B1 GaN (+0.8% [111] uniaxial strain) was studied in PET-MAD-S 1.6+D3(BJ) (machine-learned potential), where its volume equals 9 Å³ per atom. When unstrained GaN (P63mc) is measured, the volume is 11.52 Å³/atom (diffraction).
Within PBE, hexagonal close-packed Nb is found to have a density of states within about 0.2 eV of the Fermi level of 1.404 states/eV per atom and an energy relative to the bcc structure of 292.9 meV/atom.
Within r2SCAN, W2Mo (space group Fmmm) (+1.5% uniaxial strain along [010], other dimensions held) is found to have a computed band gap of 0.0 eV.
Within r2SCAN, LaInV2O8 (space group I-4m2) (lattice fixed to that of LaYV2O8) is found to have a mean electron mass of 1.67 electron masses.
rock-salt PbTe (space group Fm-3m) was studied in LDA, where its energy of formation equals -0.4 eV per atom. In experiments on it, the formation enthalpy is -70.7 kJ/mol (298 K).
Within LDA, Sr4V3O10 (space group I4/mmm) is found to have a net moment of 0.0 μB per atom.
SrCo2As2 (space group I4/mmm) was studied in r2SCAN, where its density of states within about 0.2 eV of the Fermi level equals 0.515 states/eV per atom, its spin polarisation near the Fermi level equals 21.12 % and its largest spin moment on one atom equals 0.745 μB.
Within PBE, SrHfO3 (space group Cmcm) (+0.5% [100] uniaxial strain) is found to have a volume of 14 Å³ per atom.
Within PBE0@PBE, an ultrathin sheet of BiSbSe3 is found to have a computed band gap of 1.7 eV.
perovskite RbMnF3 (space group Pm-3m) (under biaxial strain of -1.5% in the (001) plane) was studied in PBEsol, where its largest spin moment on one atom equals 4.368 μB, its energy relative to the unstrained cell equals 3.272 meV/atom and its mean in-plane stress, positive in tension equals -2.135 GPa.
K2BaSi4 (space group Ima2) (+1.6% [010] uniaxial strain) was studied in CHGNet 0.3.0 (machine-learned potential), where its energy relative to the unstrained cell equals 0.226 meV/atom and its uniaxial stress, positive in tension equals 0.148 GPa.
Within PET-OMat-S+D3(BJ) (machine-learned potential), Tl2Ga2SSe3 (space group P3m1) is found to have an energy of formation of -0.3 eV per atom.